PET-MAD-S 1.6 (machine-learned potential) gives BiSF [P63mc] a mean atomic volume of 21.9 Å³ per atom.
HSE gives HfZrMoRh [P4mm] (at p = 6 GPa) a near-Fermi-level density of states (DOS, window half-width ≈ 0.2 eV) of 0.604 states/eV per atom and an average band velocity magnitude at EF of 4.334 10⁵ m/s.
PBEsol+D3(BJ)+SOC predicts that KHS [R3m] has a calculated band-gap energy of 3.07 eV.
GGA-PBEsol gives Sn2GeSi2C [Cm] a mean atomic volume of 20.8 Å³ per atom.
HSE12 predicts that ordered In0.6Al0.4As0.2Sb0.8 [R3m] (at p = 1 GPa) has a calculated band-gap energy of 0.60 eV.
GGA-PBEsol predicts that CoTe5 [P2/m] has a distance from tellurium to the closest atom in its first coordination shell of 2.522 Å and a first-shell Te bond distance (max.) of 3.241 Å.
GGA-PBEsol predicts that CsHF [C2/m] (at p = 4.5 GPa) (remark: without LO-TO splitting) has an ω_max(Γ) of 3935 cm-1.
r²SCAN gives RuPdSi2 [Fm-3m] a mean atomic volume of 13.2 Å³ per atom.
PET-MAD-S 1.6 (machine-learned potential) gives Ga2Al4N3As3 [Cm] (+0.8% uniaxial strain along [100]) a strain energy of 0.199 meV/atom and a uniaxial stress (+ tensile, − compressive) of 0.439 GPa.
HSE gives ordered Cd0.6Zn0.4Se0.4Te0.6 [R3m] ((0001)-plane biaxial strain: +0.75%) (remark: without LO-TO splitting) an ω_max(Γ) of 216 cm-1.
PET-MAD-S 1.6 (machine-learned potential) gives Al6P2As3Sb [P3m1] a lowest optical phonon frequency at Γ (imaginary shown as negative) of 43.02 cm-1, a mean phonon thermal conductivity κph at a temperature of 300 K of 32.56 W/m·K, a κL perpendicular to c at 300 K of 40.63 W/m·K, a κL,c(300 K) of 16.40 W/m·K and an isotopically pure lattice thermal conductivity κ_pure at 300 K, averaged over x, y and z of 32.74 W/m·K.
rVV10 gives Ag2Br3Cl [Pm] a mean atomic volume of 27.3 Å³ per atom.
CHGNet 0.3.0 (machine-learned potential) gives 4H-ZnS (at p = 5 GPa) a mean atomic volume of 19.2 Å³ per atom. When ZnS (4-layer polytype, P63mc) at ambient pressure is measured, the volume is 19.81 Å³/atom (diffraction).
r²SCAN predicts that SrAgLaIn [P4mm] has a ρ0 × λ (∥ c) of 45.77 10⁻¹⁶ Ω m².
r²SCAN+SOC predicts that Sn2Se [P63/mmc] (remark: doubtful: it includes the strain energy of another functional's geometry) has a ΔHf of -0.02 eV/atom.
GGA-PBEsol gives CdPb2S3 [Immm] ((001)-plane biaxial strain: -1.6%) a mean atomic volume of 23.2 Å³ per atom.
PET-OMat-S (machine-learned potential) predicts that C16 Zr2Ni (+2.25% axial strain along [110] at fixed cross-section) has a lowest optical phonon frequency at Γ (imaginary shown as negative) of 95.05 cm-1.
GGA-PBEsol gives Ti2TaSi6 [C222] a ρ(300 K) of 12.4 uOhm cm.
PET-OMat-S (machine-learned potential) predicts that CaRu2GeAs [I4mm] ((100)-plane biaxial strain: +0.5%) has a lowest optical phonon frequency at Γ (imaginary shown as negative) of 130.5 cm-1.
HSE predicts that Pb4SnSTe4 [R-3m] ((10-10)-plane biaxial strain: +2%) (remark: without LO-TO splitting) has an ω_max(Γ) of 183 cm-1.
WC gives Cu5InSb [P4/mmm] a mean atomic volume of 15.5 Å³ per atom.
HSE06+BSE predicts that LaH2Br [R-3m] (remark: doubtful) has a lowest direct exciton binding energy of 0.540 eV, an excitation energy of the lowest-lying bright excitonic state of 3.178 eV and a 589 nm refractive index with excitonic contributions included of 2.329.
HSE gives ordered Sr0.8Ca0.2S [I4/mmm] (remark: without LO-TO splitting) an ω_max(Γ) of 292 cm-1.
r²SCAN predicts that LuIn4GaN6 [C2/m] has a harmonic average of the effective mass of holes over crystal directions of 0.402 mₑ.
r²SCAN predicts that ordered SnS0.5Se0.5 [C2/m] (remark: doubtful: the cells may differ in a second way, such as a distortion that only some of them made, so their differences needn't come from the stated change) has a highest phonon frequency at q = 0 for the cell used in the calculation of 191.8 cm-1.
PET-OMat-S (machine-learned potential) predicts that SrFeCoSi2 [I-4m2] (biaxially strained by +2.25% in the (001) plane, cell otherwise fixed) has a strain energy of 12.83 meV/atom and an average in-plane stress (tensile positive) of 5.143 GPa.
r²SCAN gives ordered Hg0.75Zn0.25Se0.25Te0.75 [Cm] a Voigt–Reuss–Hill shear modulus of 15.45 GPa, a polycrystalline Young's modulus (Hill) of 41.46 GPa, a ν_VRH of 0.342, a longitudinal sound velocity vl (polycrystalline) of 2.969 km/s, an isotropic aggregate VS of 1.455 km/s and an elastic Debye temperature θD of 153.1 K.
GGA-PBEsol gives NaLa2NbO6 [R3] a B0 of 69 GPa.
HSE06+D3(BJ) predicts that ordered Ge0.5Si0.5C [P-6m2] (at p = 6 GPa) has a calculated band-gap energy of 1.78 eV.
HSE predicts that TiRh5 [Cmmm] (+2% uniaxial strain parallel to [001]) has a mean atomic volume of 13.8 Å³ per atom.
HSEsol predicts that cubic perovskite LaFeO3 has a total magnetic moment per atom of 1.00 μB/atom. Experiment gives LaFeO3 (orthorhombic perovskite, Pnma) a saturation moment per atom of 0.0088 μB (single crystal, in a saturating field, weak ferromagnetic moment of canted antiferromagnet, bulk).
r²SCAN gives Cu2ZnSiS2Se2 [Fmm2] a calculated band-gap energy of 1.21 eV.